Simulation summary

We ran PW91 on a neutral Al vacancy in La3Al2GaO9 (P-3m1) (45-atom cell) (remark: doubtful: the moment doesn't fit the electron count, so bands are partly filled on this k-mesh) and found that its total magnetization of the cell is 1.896 Bohr magnetons and its maximum local spin moment is 0.284 Bohr magnetons. We ran r2SCAN meta-GGA on the (101) surface plane of CuAl2-type Ta2Ni (7.7 Å thick film) and found that its DOS near EF (about ±0.2 eV) is 1.109 states/eV per atom. When Al2Cu (C2/m) is calculated with DFT (PBEsol), the DOS near EF (about ±0.2 eV) is 0.307 states/eV per atom. When a (10-10)-oriented film of CdSe (ca. 15 Å thick, outermost selenium exchanged for tellurium) is calculated with RPBE, the E_vac − E_CBM is 4.17 eV. We ran DFT (PBE) on CsK3Pt2C4 (P3m1) and found that its electron effective mass m* is 0.31 m0. We ran rVV10 on a sheet of BN (P-6m2) (2 layers) (remark: doubtful) and found that its valence band maximum below the vacuum level is 5.90 eV. When Heusler MnNi2Sb (Fm-3m) is calculated with DFT-LDA, the lattice constant a is 5.903 Å, the volumetric mass density is 9.499 g/cm3, the average nearest-neighbor distance ⟨dNN⟩ is 2.556 Å and the minimum interatomic distance is 2.556 Å. Experimentally, it has a = 6.027 Å (L2_1 Heusler austenite). When the neutral point defect O_i in gamma-LiBO2 (32-atom simulation cell) is calculated with DFT (PBEsol), the theoretical largest gap near EF is 5.410 eV and the theoretical occupied-unoccupied gap is 5.410 eV. In experiments on undoped LiBO2 (P21/c), the optical gap is 7.56 eV (vacuum-UV transmission cutoff). We ran DFT (PBEsol) on ScLaBiFeO6 (R3) (remark: not the ground state) and found that its magnetic moment is 0.50 μB/atom. We ran DFT (PBE) on the (001) surface plane of rock-salt LaTe (Fm-3m) (6.4 Å thick film) and found that its DOS near EF (about ±0.2 eV) is 0.539 states/eV per atom. We ran DFT (PBE) on Bi substituting for Ge (site 3 of 3) in SnSi5C3Ge3 (P3m1) (1 in 9) and found that its lattice constant a is 3.628 Å, its cell length c is 18.12 Å, its average bond length at the dopant site (4 nearest neighbors) is 2.601 Å and its per-atom volume change ΔV/V0 is 2.022 %. When chalcopyrite CuBSe2 (I-42d) is calculated with PET-OMat-S (machine-learned potential), the volume is 17.2 Å^3/atom. When GaAlSbP (Cm) is calculated with r2SCAN meta-GGA (remark: doubtful: it includes the strain energy of another functional's geometry), the excess enthalpy over a mechanical mixture of Cm GaAlP2 and Cm GaAlSb2 is 69.14 meV per atom. We ran r2SCAN meta-GGA on Cd4SSeTe2 (R3m) and found that its electron effective mass m* is 0.09 m0. We ran PET-OMAD-S (machine-learned potential) on VW3Ge2Si6 (C2/m) and found that its lowest q = 0 optical phonon frequency ν_opt (minus sign if imaginary) is 103.5 cm⁻¹. When CdCl2 (R-3m) is calculated with PBE+D3(BJ), the volume is 24.9 Å^3/atom. In experiments on it, the volume is 24.94 Å³/atom (diffraction).